WGe2 [Pnma] by r²SCAN -> states at the Fermi level per eV per atom of its element (W 5d) 0.28, states at the Fermi level per eV per atom of its element (Ge 4s) 0.002, states at the Fermi level per eV per atom of its element (Ge 4p) 0.019
InMg2NaSe4 [I-42m] by r2SCAN+rVV10 -> formation energy -1.2 eV per atom
YPm3Tl4S8 [R-3m] by HSE06 (remark: 4f levels left out) -> computed band gap 2.1 eV
Sn4Cu4La3 [Immm] by r²SCAN -> permittivity at 633 nm (ε1) 7.5, permittivity at 633 nm (ε2) 20
AgInF6 [R-3] by r2SCAN shifted to the HSE06 gap -> refractive index at long wavelengths 1.80, electronic permittivity 3.22, refractive index at 589 nm 1.91, birefringence at long wavelengths 0.069, birefringence at 589 nm 0.117, Abbe number 6.7
TaTe2 [Pnma] by r2SCAN+rVV10 -> volume 27 Å³ per atom [experiment: TaTe2 (C2/m): volume 26.32 Å³/atom (diffraction)]
AlPS4 [P-1] by HSE06 -> computed least direct gap 3.52 eV, computed band gap with spin-orbit coupling 3.42 eV
Zn2Ba3As2P2 [C2/m] by r2SCAN+rVV10 -> absorption of a small sphere in water (400 to 700 nm) 6.6 μm²/μm³, absorption of a small sphere in water (700 to 1350 nm) 1.1 μm²/μm³